First-principles data

GGA-PBEsol predicts that ordered Sn$_{2.5}$Ge$_{0.5}$C$_2$ (space group R3m, no. 160) (at p = 5 GPa) has a cell volume per atom of 17.1 Å3/atom.

PET-OMat-S (machine-learned potential) predicts that NaPd$_3$ (space group I4/mmm, no. 139) has a cell volume per atom of 16.2 Å3/atom.

PET-OMAD-S (machine-learned potential) gives CsCu4Se3 (space group P4/mmm) a cell volume per atom of 20.2 Å3/atom.

RPBE gives B3 AlP ((001) biaxial strain, ε = +2.25%) a cell volume per atom of 21.7 Å3/atom.

PET-OMAD-S (machine-learned potential) predicts that ordered Sc$_{0.25}$Al$_{0.75}$N (space group Pm-3m, no. 221) has a cell volume per atom of 9.2 Å3/atom.

GGA-PBEsol gives defect chalcopyrite Ga$_2$HgS$_4$ (space group I-4, no. 82) ((001) biaxial strain, ε = +0.5%) a cell volume per atom of 22.3 Å3/atom. In the lab, unstrained Ga2HgS4 (I-4) shows a volume of 22.21 Å³/atom (diffraction).

PBE+U predicts that F$_{18}$Mn$_2$Ni$_5$Sr$_2$ (space group P-1, no. 2) has a cell volume per atom of 12.9 Å3/atom.

GGA-PBE predicts that ordered CdTe$_{0.5}$Se$_{0.5}$ (space group P-4m2, no. 115) ((001) biaxial strain, ε = -1.5%) has a cell volume per atom of 32.3 Å3/atom.

GGA-PBEsol gives Ga$_2$Ge$_2$MgNa (space group P3m1, no. 156) a cell volume per atom of 19.3 Å3/atom.

GGA-PBE gives FMgNZn (space group P-6m2, no. 187) a cell volume per atom of 12.3 Å3/atom.

GGA-PBE predicts that C11b Si$_2$W has a cell volume per atom of 13.7 Å3/atom. Experiment gives it a volume of 13.48 Å³/atom (diffraction).

GGA-PBEsol gives N$_4$Nb$_2$TaTi (space group P4/mmm, no. 123) (at p = 1.5 GPa) a cell volume per atom of 10.2 Å3/atom.

r2SCAN meta-GGA predicts that HfTa2MoC4 (space group Pmm2) has a cell volume per atom of 11.2 Å3/atom.

GGA-PBEsol predicts that As$_3$In$_6$P$_2$Sb (space group P3m1, no. 156) ((0001) biaxial strain, ε = +3%) has a cell volume per atom of 23.2 Å3/atom.

EAM (force field) predicts that Mo$_2$W (space group Fmmm, no. 69) (uniaxial strain ∥ [010]: -1%) has a cell volume per atom of 15.7 Å3/atom.

vdW-DF-cx predicts that AlBiO$_3$ (space group R-3c, no. 167) has a cell volume per atom of 10.9 Å3/atom.

RPBE gives CoCuN$_4$Sr$_4$ (space group C2/m, no. 12) ((001) biaxial strain, ε = +1%) a cell volume per atom of 19.4 Å3/atom.

GGA-PBE predicts that Ge$_2$Ta (space group I4/mmm, no. 139) has a cell volume per atom of 16.5 Å3/atom. In the lab, Ge2Ta (P6222) shows a volume of 15.79 Å³/atom (diffraction).

GGA-PBEsol gives NiAs-type CrSb a cell volume per atom of 19.9 Å3/atom. When it is measured, the volume is 19.88 Å³/atom (diffraction).

PW91 predicts that AlTl$_3$ (space group P-6m2, no. 187) has a cell volume per atom of 28.3 Å3/atom.

SevenNet-l3i5 (machine-learned potential) gives CuGaInO$_4$ (space group R3m, no. 160) (uniaxial strain ∥ [0001]: -1%) a cell volume per atom of 11.9 Å3/atom.

SevenNet-0 (machine-learned potential) gives Ca$_2$O$_3$Zn (space group P-6m2, no. 187) a cell volume per atom of 15.1 Å3/atom.

PET-OMAD-S+D3(BJ) (machine-learned potential) gives CuAu-ordered InGaSb2 (space group P-4m2) a cell volume per atom of 30.3 Å3/atom.

DFT-LDA gives MgIn (space group P-6m2) a cell volume per atom of 22.3 Å3/atom. In experiments on MgIn (P4/mmm), the volume is 23.03 Å³/atom (diffraction).

GGA-PBEsol predicts that hexagonal Mg$_2$Ni ((10-10) biaxial strain, ε = +1.5%) has a cell volume per atom of 17.0 Å3/atom. Measurements on unstrained Mg2Ni (P6222) find a volume of 17.25 Å³/atom (diffraction).

GGA-PBE gives griceite (FLi) (at p = 2.5 GPa) a cell volume per atom of 8.3 Å3/atom. In experiments on FLi (Fm-3m) at ambient pressure, the volume is 8.17 Å³/atom (diffraction).

CHGNet 0.3.0 (machine-learned potential) gives Al$_2$CoIr (space group P4/mmm, no. 123) (uniaxial strain ∥ [001]: +2.4%) a cell volume per atom of 12.8 Å3/atom.

PBE+D3(BJ) predicts that Mo$_3$NbS$_8$ (space group P-6m2, no. 187) (uniaxial strain ∥ [0001]: +0.75%) has a cell volume per atom of 17.7 Å3/atom.

PET-OMAD-S (machine-learned potential) gives Zn4SiGe3N8 (space group P1) (-2.4% uniaxial strain along [010]) a cell volume per atom of 11.5 Å3/atom.

GGA-PBEsol predicts that Ca$_3$Gd$_2$Mg$_3$ (space group R-3m, no. 166) ((0001) biaxial strain, ε = -1.2%) has a cell volume per atom of 30.4 Å3/atom.

GGA-PBE predicts that CdMn$_3$Te$_4$ (space group P-3m1, no. 164) (uniaxial strain ∥ [11-20]: +3%) (remark: not the ground state) has a cell volume per atom of 24.9 Å3/atom.

rigid-ion Morse (force field) predicts that ordered Sn$_{0.5}$Si$_{0.5}$O$_2$ (space group Cmmm, no. 65) ((001) biaxial strain, ε = -3%) has a cell volume per atom of 9.7 Å3/atom.